Computed values

rock-salt SrO (space group Fm-3m, cubic) by r2SCAN+SOC => mean atomic volume 17.2 Å^3/atom; vs measured: volume 17.01 Å³/atom (diffraction)
orthorhombic Ta3Al5 (space group Fmm2, orthorhombic) by PBEsol => mean atomic volume 16.5 Å^3/atom
beta-Al2TiO5, +1% strain applied along the [001] axis by PET-OMAD-S+D3(BJ) (machine-learned potential) => mean atomic volume 10.1 Å^3/atom
monoclinic Lu4N2S2Se (space group C2/m, monoclinic) by PBEsol => mean atomic volume 19.7 Å^3/atom
W2SeO5 (space group I4/mmm) by HSE06 => mean atomic volume 15.5 Å^3/atom
rhombohedral MnHfH6 (space group R-3m, rhombohedral) by HISS => mean atomic volume 6.5 Å^3/atom
monoclinic Mg2Zn2SnGeO8 (space group C2/m, monoclinic) by r2SCAN+rVV10 => mean atomic volume 10.8 Å^3/atom
CsReCl6 (space group R-3) by PET-OMat-S (machine-learned potential) => mean atomic volume 31.8 Å^3/atom
rhombohedral ZrSn2S3Se3 (space group R3, rhombohedral) by r2SCAN+D3(BJ) => mean atomic volume 24.9 Å^3/atom
triclinic TaMo4 (space group P-1, triclinic) by BEEF-vdW => mean atomic volume 16.3 Å^3/atom
triclinic Pt2Te2Cl3F (space group P1, triclinic) by r2SCAN+rVV10 => mean atomic volume 23.1 Å^3/atom
MgMoO4 (space group C2/c) by HISS => mean atomic volume 11.3 Å^3/atom; vs measured: MgMoO4 (C2/m): volume 13.23 Å³/atom (293 K, diffraction)
tetragonal AuBiW2O8 (space group I-4, tetragonal) by PBEsol => mean atomic volume 13.3 Å^3/atom
Co5Pt (space group Cmmm) by r2SCAN => mean atomic volume 11.7 Å^3/atom
NaLiAg2HfS4 (space group P-42m) by AM05 => mean atomic volume 24.5 Å^3/atom
Y4AsBiSb2 (space group Cmmm) by mBEEF => mean atomic volume 28.8 Å^3/atom
face-centered cubic Ag, (110) plane strained biaxially by -0.75% by LDA => mean atomic volume 15.9 Å^3/atom; vs measured: unstrained Ag (Fm-3m): volume 17.05 Å³/atom (293 K, diffraction)
tetragonal TiCuZn (space group P4mm, tetragonal) by HISS => mean atomic volume 14.2 Å^3/atom
monoclinic LuSc2Sn3O6 (space group C2/m, monoclinic) by optPBE-vdW => mean atomic volume 16.0 Å^3/atom
MnPt2 (space group Immm) by r2SCAN+rVV10 (remark: not the ground state) => mean atomic volume 14.9 Å^3/atom
TiAu4Zn3 (space group P4/mmm) by PBEsol => mean atomic volume 15.7 Å^3/atom
orthorhombic Ga2NSb (space group Pmc21, orthorhombic), -1.2% strain applied along the [100] axis by PBEsol => mean atomic volume 18.5 Å^3/atom
tetragonal TaPt2 (space group I4/mmm, tetragonal) by rev-vdW-DF2 => mean atomic volume 16.2 Å^3/atom; vs measured: TaPt2 (Cmcm): volume 15.90 Å³/atom (diffraction)
cubic CrC (space group Fm-3m, cubic) by PBEsol => mean atomic volume 8.2 Å^3/atom